Calculated properties

NiAs-type TiAs, at 4 GPa by DFT (LDA) => atomic volume 16.2 Å³/atom
Hf2NbC2 (R-3m) by DFT-PBEsol => lowest optical-branch frequency at the BZ center (negative for an imaginary mode) 89.20 cm-1
AgCu2Al3 (P-3m1) by r2SCAN+SOC => near-Fermi-level density of states (DOS, window half-width ≈ 0.2 eV) 0.321 states/eV per atom
ordered GaP0.4As0.6 (C2) by DFT-PBEsol (remark: without LO-TO splitting) => highest optical phonon frequency at Γ 362 cm-1
ordered In0.4Ga0.6N (I-4m2) by DFT-PBEsol => lowest optical-branch frequency at the BZ center (negative for an imaginary mode) 85.33 cm-1, average lattice thermal conductivity at 300 K 74.74 W m-1 K-1, basal-plane (⊥ c) lattice thermal conductivity at T = 300 K 88.67 W m-1 K-1, average lattice thermal conductivity of the isotopically pure crystal at 300 K 81.52 W m-1 K-1
Ga2B2AsPSb2 (C2) by DFT (LDA) => atomic volume 19.0 Å³/atom
TiCr5Se6 (P-31m) by DFT (LDA) (remark: doubtful: it includes the strain energy of another functional's geometry) => formation energy per atom -0.26 eV per atom
zinc-blende ZnS (F-43m) by DFT-r2SCAN => unit-cell parameter a 5.389 angstrom, density ρ 4.135 g cm⁻³, nearest-neighbor distance averaged over all atoms 2.334 angstrom, average bond length from S to its 4 closest atoms 2.334 angstrom [experiment: a = 5.409 Å (β, 300 K), density 4 g/cm³ (sphalerite, 298 K)]
Co4AlSi3 (Im-3m) by DFT-r2SCAN => density ρ 6.787 g cm⁻³, nearest-neighbor distance averaged over all atoms 2.398 angstrom, unit-cell parameter a 5.537 angstrom, average bond length from Si to its 8 closest atoms 2.398 angstrom, average bond length from Al to its 8 closest atoms 2.398 angstrom
ScBiAs2O8 (Pnc2) by HISS (remark: doubtful) => electron effective mass m* 2.20 m_0
ordered Mg0.375Cd0.625S0.625Te0.375 (P3m1), using the Mg3Zn5S5Te3 cell parameters by M06-2X => computed direct band gap 2.789 eV
HfCoNiSi3 (R3m), at 6 GPa by DFT (LDA) => near-Fermi-level density of states (DOS, window half-width ≈ 0.2 eV) 0.348 states/eV per atom
wurtzite InAs (P63mc) by HISS => computed energy gap 0.87 eV [experiment: InAs (wurtzite, P63mc): band gap 0.44 eV (nanostructure, 300 K, polarized photocurrent spectroscopy)]
MgZnTiSnO6 (R3) by DFT-r2SCAN => density ρ 5.386 g cm⁻³, nearest-neighbor distance averaged over all atoms 1.955 angstrom, unit-cell parameter a 5.181 angstrom, unit cell dimension c 14.01 angstrom, average bond length from Zn to its 3 closest atoms 1.983 angstrom, average bond length from Mg to its 3 closest atoms 2.091 angstrom
LiMgInO3 (Imm2) by DFT-PBEsol (remark: doubtful) => directionally averaged hole effective mass (harmonic mean) 1.126 m_0
LiC2O2 (C2/m) by AM05 => computed energy gap 2.18 eV
Y2HfZrN2O4 (C2) by DFT-r2SCAN => lowest optical-branch frequency at the BZ center (negative for an imaginary mode) 53.43 cm-1, ⟨ε∞⟩ 5.502, static refractive index n(0) averaged over directions 2.346
BeMg3Te4 (Cm) by DFT-HSE06 => computed energy gap 3.11 eV
ordered In0.5Al0.5As0.75Sb0.25 (Amm2) by PET-OMAD-S (machine-learned potential) => incompressibility 55 GPa
WMo2Pt (P42/mmc) by DFT-PBEsol => computed energy gap 0.00 eV
Sr4BiMoH4 (Cmmm) by BEEF-vdW => near-Fermi-level density of states (DOS, window half-width ≈ 0.4 eV) 0.249 states/eV per atom, spin polarization near the Fermi level 6.35 %, maximum spin magnetic moment on a single atom 3.632 Bohr magnetons
LaCu2Ga3 (P6/mmm), ε_biax = -1.6% in the (10-10) plane by DFT-r2SCAN (remark: without LO-TO splitting) => highest optical phonon frequency at Γ 246 cm-1
Na2MgC2O6 (R-3m) by AM05 => computed direct band gap 3.478 eV
MoW5Ru2C2N2 (C2) by DFT-PBEsol => near-Fermi-level density of states (DOS, window half-width ≈ 0.4 eV) 0.570 states/eV per atom, isotropic shear modulus μ (Hill approximation) 130.8 GPa, VRH-averaged elastic modulus E 346.7 GPa, highest phonon frequency at q = 0 for the cell used in the calculation 780.2 cm-1, energy of mixing ΔE_mix (reference states: Mo3RuCN and W3RuCN, both in space group Imm2) -8.987 meV per atom, ν (Hill average) 0.326